First-principles data

- Be1 Se1 Te1 Zn1 in P3m1: MACE-MPA-0 (machine-learned potential) bulk modulus 57 GPa
- roquesite (CuInS2): DFT-PBEsol formation energy -0.51 eV/atom; vs expt.: formation enthalpy = -221.7 kJ/mol
- 2H-Ge, uniaxial strain ∥ [11-20]: -1.5%: DFT-PBE volume 23.7 Å³/atom; vs expt.: unstrained Ge (Fd-3m): volume = 22.63 Å³/atom (298 K, diffraction)
- alpha-Si3N4, (0001)-plane biaxial strain: -1%: GFN1-xTB (tight binding) calculated smallest direct gap 4.966 eV; vs expt.: unstrained Si3N4 (P31c): optical gap = 5.6 eV (powder, diffuse reflectance edge)
- beta-Y2Si2O7 in C2/m, +3% uniaxial strain along [001], other dimensions held: HSE06@PBE calculated band gap 6.62 eV
- Cd1 Hg1 Te3 Zn1 in Imm2, (001)-plane biaxial strain: +1.5%: GLLB-SC mean electron effective mass 0.04 m_e
- Ba2 Hg1 O4 Zn1 in P2: DFT (LDA) (remark: doubtful: it includes the strain energy of another functional's geometry) formation energy -2.08 eV/atom
- alpha-Sn in Fd-3m: DFT-r2SCAN lattice constant a 6.568 Å, density 5.566 g/cm³, mean distance to the nearest neighbour 2.844 Å, shortest distance from Sn to another atom 2.844 Å; vs expt.: a = 6.46 Å (diamond, gray tin), density = 5.75 g/cm³ (grey tin, 293 K)
- Ba1 O6 Pb1 Ru2 in I-42m: DFT-PBEsol volume 12.4 Å³/atom
- Fe2 Pd1 Ru1 in P4/mmm, under 8 GPa pressure: DFT-PBEsol (remark: doubtful) lattice constant a 2.983 Å, lattice constant c 5.608 Å, density 10.62 g/cm³, mean distance to the nearest neighbour 2.521 Å, shortest distance from Pd to its first shell of neighbours 2.558 Å, longest distance from Pd to its first shell of neighbours 2.983 Å
- Cd1 I2, isolated sheet: DFT-HSE06 ionization energy 7.10 eV
- C1 Ge3 in P-4m2: PET-OMAD-S (machine-learned potential) shear modulus (Hill average) 51.38 GPa, Young's modulus (Hill average) 132.5 GPa, elastic constant C11 178.6 GPa, elastic constant C12 58.44 GPa, elastic constant C13 78.36 GPa, elastic constant C33 157.1 GPa